## orthorhombic MoTaTe₄ (Pmn2₁)
HSE06 results
theoretical band gap: 0.00 eV

## ferroelectric orthorhombic hafnium dioxide, N_O
r2SCAN, against HSE06's band edges results
defect's classical barrier to capture: 1.91 eV
peak energy of the acceptor's emission: 3.17 eV

## rhombohedral SnNi₂I₆ (R3m)
HSE06 results
theoretical band gap: 1.62 eV

## Ge8Se7S (Cc), (010) surface
r2SCAN+rVV10 results
surface energy: 0.44 J/m2

## orthorhombic ZnMgS₂ (Pna2₁)
evGW0 from r2SCAN results
least direct gap by evGW0: 4.86 eV

## orthorhombic CuPt₂B (Immm), (010) surface
r2SCAN results
work function: 5.67 eV

## hexagonal Ba₃SbBO₃ (P6₃/mmc), (0001) surface
r2SCAN results
remark: may be polar
surface energy: 0.67 J/m2

## monoclinic ZrHfSr₂O₆ (P2₁/c), v_O×, oxygen chemical potential at its upper limit
HSE06 results
defect formation energy: 6.81 eV

## orthorhombic CuY₂LiSe₄ (Pmc2₁)
r2SCAN results
theoretical band gap: 1.77 eV

## tetragonal SnGa₂HgP₄ (I4̄)
r2SCAN+rVV10 results
net moment: 0.00 μB/atom

## orthorhombic indium(III) phosphate (InPO₄) (Pnma)
HSE06 results
theoretical band gap: 4.88 eV
experimental value: InPO4 (orthorhombic, Cmcm): band gap = 4.5 eV

## tetragonal PtZnO₂ (P4₂/mmc)
r2SCAN results
volume: 12.4 Å³/atom

## Rb2BaTa2O7 (I4/mmm)
r2SCAN results
shear modulus: 52 GPa
Young's modulus: 133 GPa

## orthorhombic Zr₃HfO₆ (Cmm2)
r2SCAN results
shear modulus: 129 GPa
Young's modulus: 331 GPa

## orthorhombic ZrInCuS₃ (Cmcm), (010) surface, same facet, different termination
r2SCAN results
surface energy: 0.18 J/m2

## CsNbTeO6 (Imma)
r2SCAN results
density: 5.40 g/cm³
energy above competing phases: -74 meV/atom
cohesive energy: 5.02 eV/atom

## orthorhombic GaCo₂Dy (Pmma)
a learned potential, on a structure that the potential relaxed and DFT didn't results
volume by a learned potential, on a structure that it relaxed and DFT didn't: 16.02 Å³ per atom
formation energy by a learned potential, on a structure that it relaxed and DFT didn't: -0.402 eV per atom
energy above rivals by a learned potential, on a structure that it relaxed and DFT didn't: 21 meV per atom

## tetragonal IrKSb (P4/nmm)
r2SCAN+rVV10 results
volume: 26.7 Å³/atom

## monoclinic Zn₂K₂O₃ (P2₁/c)
r2SCAN results
shear modulus: 32 GPa
Young's modulus: 84 GPa

## triclinic Al₂InBeAsSe₄ (P1), N_Se
the study of a defect (r2SCAN+rVV10, against HSE06's band edges, with one trapped carrier's self-interaction removed) results
defect's formation energy in mid-gap, under the growth that favours it: 1.83 eV

## rhombohedral V₂MgB₆ (R3̄m)
r2SCAN results
shear modulus: 242 GPa
Young's modulus: 545 GPa

## cubic Ag₂Sb₂O₇ (Fd3̄m)
r2SCAN results
volume: 12.3 Å³/atom

## rhombohedral potassium dithorium phosphate (KTh₂(PO₄)₃) (R3̄c)
r2SCAN results
volume: 17.6 Å³/atom
experimental value: KTh2(PO4)3 (C2/c): volume = 13.34 Å³/atom (diffraction)

## BaIrO2 (Cmcm), (010) surface
r2SCAN results
surface energy: 0.65 J/m2

## orthorhombic CaCs₂O₂ (Ibam), (010) surface
r2SCAN+rVV10 results
surface energy: 0.39 J/m2

## wurtzite aluminium phosphide
HSE06 results
theoretical least direct gap: 3.21 eV
density: 2.34 g/cm³
energy above competing phases: -563 meV/atom
experimental value: AlP (phase not stated): smallest direct gap = 3.62 eV (77 K); AlP (sphalerite, F-43m): density = 2.36 g/cm³ (X-ray density)

## monoclinic Al₃ZnGeN₅ (P2₁)
r2SCAN results
density: 4.45 g/cm³
energy above competing phases: 3 meV/atom
cohesive energy: 5.12 eV/atom

## hexagonal Co₃Ta₂Si (P6₃/mmc), (213̄0) surface
r2SCAN results
surface energy: 2.95 J/m2

## PrClF2 (P21/m)
r2SCAN results
volume: 18.3 Å³/atom

## orthorhombic AgLiF₄ (Cmc2₁)
G0W0@r2SCAN results
theoretical band gap by G0W0: 4.77 eV

## monoclinic LaTaO4 (P21/c)
evGW0 results
theoretical band gap: 5.83 eV

## monoclinic ZrLu₄N₄ (C2/m)
r2SCAN results
energy of formation: -1.80 eV/atom